Computed values

Formula	Symmetry	System	Theory	Theoretical Eg^dir [eV]	experiment
MgSiN2	R-3m	-	HSE06@PBE	6.411	MgSiN2 (Pna21): smallest direct gap 6.35 eV (film, optical transmittance)
monoclinic GaInO3	C2/m, no. 12	-	HSE06@PBE	3.032	band gap 3.3 eV (β-Ga2O3 type, approximate)
trigonal Zn3Pb3TeS2Se3	P31m, no. 157	-	HSE06@PBE	1.806	-
trigonal ordered WSe0.75Te1.25	P3m1, no. 156	-	HSE06@PBE	1.339	-
orthorhombic AlGa5As6	C222, no. 21	-1% biaxial strain in the (001) plane	HSE06@PBE	1.084	-
tetragonal SnTiPb2O6	P4mm, no. 99	+2% uniaxial strain along [110]	PBEsol0	4.196	-
SnSi5Ge6	Cm	-	rev-vdW-DF2	0.441	-
Ba3SrTa2O9	P-3m1	+1% biaxial strain in the (11-20) plane	DFT (PBEsol)	3.432	-